Computed values

monoclinic NaCoTaO4 in P2_1/c was studied in r2SCAN+U, where its atomic volume equals 11 Å^3/atom.
Within r2SCAN+U, tetragonal CrTi2O6 in P-42_1m is found to have an atomic volume of 10 Å^3/atom.
Within r²SCAN, tetragonal TaSn in I4_1/amd is found to have an atomic volume of 20 Å^3/atom.
orthorhombic Zr2MoN3 in Cmcm was studied in r²SCAN, where its atomic volume equals 11 Å^3/atom.
orthorhombic CuGaO3 in Ibca was studied in r²SCAN, where its atomic volume equals 10 Å^3/atom.
TiTeF8 in P21 was studied in r2SCAN+rVV10, where its atomic volume equals 14 Å^3/atom.
Within HSE06, Hf2NbO6 in P21/c is found to have an atomic volume of 12 Å^3/atom.
orthorhombic ordered Sn0.7Ge0.3 in Imm2 was studied in r²SCAN, where its atomic volume equals 31 Å^3/atom.
Within r²SCAN, W5Si3 in I4/mcm is found to have an atomic volume of 14 Å^3/atom.
Within r²SCAN, monoclinic In2NbO5 in C2/c is found to have an atomic volume of 13 Å^3/atom.
Within r²SCAN, orthorhombic Nb4B in Cmcm is found to have an atomic volume of 15 Å^3/atom.
Within r²SCAN, hexagonal InW3O9 in P6mm (no spin) is found to have an atomic volume of 14 Å^3/atom.
Within r²SCAN, triclinic ScW2N5 in P-1 is found to have an atomic volume of 14 Å^3/atom.
Within r2SCAN+rVV10, triclinic SbSiSe4 in P-1 is found to have an atomic volume of 29 Å^3/atom.
hexagonal AlNb3O6 in P-62m was studied in r²SCAN, where its atomic volume equals 11 Å^3/atom.
SrCaSi in F-43m was studied in LAK, where its atomic volume equals 34 Å^3/atom. Experiment gives SrCaSi (Pnma) a volume of 30.63 Å³/atom (diffraction).